| crystal | symmetry | case | theory | remark | theoretical minimum direct band gap [eV] | observed |
|---|---|---|---|---|---|---|
| ST12 germanium | - | uniaxial strain ∥ [110]: +1.5% | DFT-HSE06 | doubtful: the step to a band edge, which was taken from another method's bands, may not hold here | 0.621 | - |
| InGaO₃ (indium gallium oxide) | P6₃/mmc, no. 194 | +1.6% equibiaxial strain in (0001), other strain components zero | DFT-PBE | - | 1.275 | unstrained InGaO3 (β-Ga2O3 type, C2/m): band gap = 3.3 eV (approximate) |
| cesium silver antimony chloride double perovskite | Fm-3m, no. 225 | -1.5% (001) biaxial strain | DFT-r2SCAN | - | 2.572 | - |
| thallium pyrovanadate | P-3m1, no. 164 | uniaxial strain ∥ [1-100]: +1% | DFT-PBE | - | 2.621 | - |
| barium hydride | P4₂/mnm, no. 136 | - | PBE0@PBE | - | 3.600 | - |
| Cd₃SeTe₂ | Imm2, no. 44 | under 8 GPa | PBEsol0 | - | 2.379 | - |
| h-BN | P63/mmc | +1.5% shear strain between [11-20] and [1-100] | DFT-PBE | - | 3.527 | BN (hexagonal (layered), P63/mmc): smallest direct gap = 6.42 eV (film, 300 K, photocurrent excitation spectroscopy) |
| scheelite-type hafnium germanate | - | - | DFT-PBEsol | - | 4.285 | - |